Calculated properties

| Compound | Space group | Case | expt. | Method | Remark | Result |
|---|---|---|---|---|---|---|
| InGa2AlO6 | No. 146 | +1.2% biaxial strain in the (0001) plane | - | HSE06@PBE | - | calculated smallest direct gap 4.274 eV |
| Al5NP4 | No. 160 | - | - | GFN1-xTB (tight binding) | - | elastic tensor component C44 30.75 GPa; isotropic Poisson ratio (VRH) 0.291; estimated Vickers hardness (empirical correlation) 5.286 GPa; polycrystalline longitudinal sound velocity 7.204 km/s; polycrystalline transverse sound velocity 3.913 km/s; Debye temperature derived from elastic moduli 480.3 K |
| beta-TiCl3 | No. 193 | on the lattice of ZrCl3 | - | PBE+D3(BJ) | doubtful | average DOS within approximately ±0.2 eV of the Fermi level 0.824 states/eV per atom; degree of spin polarisation around EF 76.33 % |
| YNdO3 | No. 156 | at 8 GPa | - | DFT (PBE) | - | dilatation ΔV/V -5.593 % |
| W2TiVO8 | No. 47 | - | - | DFT (PBE) | doubtful | cell volume per atom 10.8 Å3/atom |
| PbSi7 | No. 121 | - | - | DFT (PBE) | - | elastic tensor component C44 61.53 GPa; isotropic Poisson ratio (VRH) 0.224; polycrystalline longitudinal sound velocity 6.175 km/s; polycrystalline transverse sound velocity 3.682 km/s; Debye temperature derived from elastic moduli 430.3 K |
| AsMn2SbO6 | No. 160 | +3% biaxial strain in the (0001) plane, other dimensions held | - | DFT (PBE) | doubtful | strain energy per atom 17.69 meV per atom |
| L10 PdZn | - | - | volume 14.06 Å³/atom (diffraction) | DFT (PBE) | - | cell volume per atom 14.4 Å3/atom |
| rock-salt NaBr | - | - | NaBr (Fm-3m): highest zone-centre phonon 135 cm⁻¹ (film, far-infrared transmission) | DFT (PBE) | without LO-TO splitting | ω_max(Γ) 126 1/cm |
| GeSi2O6 | No. 5 | +1% biaxial strain in the (001) plane | - | rigid-ion Morse (force field) | - | strain energy per atom 0.631 meV per atom; average in-plane stress (tensile positive) 0.748 GPa |
| Co3Mn | No. 221 | - | - | DFT (PBE) | doubtful | cell volume per atom 10.3 Å3/atom |
| Ta2O5 | Pmmn | +1.5% uniaxial strain along [001] | - | DFT (PBEsol) | - | first-shell Ta bond distance (max.) 2.187 Å; mean ε_trans -0.281 % |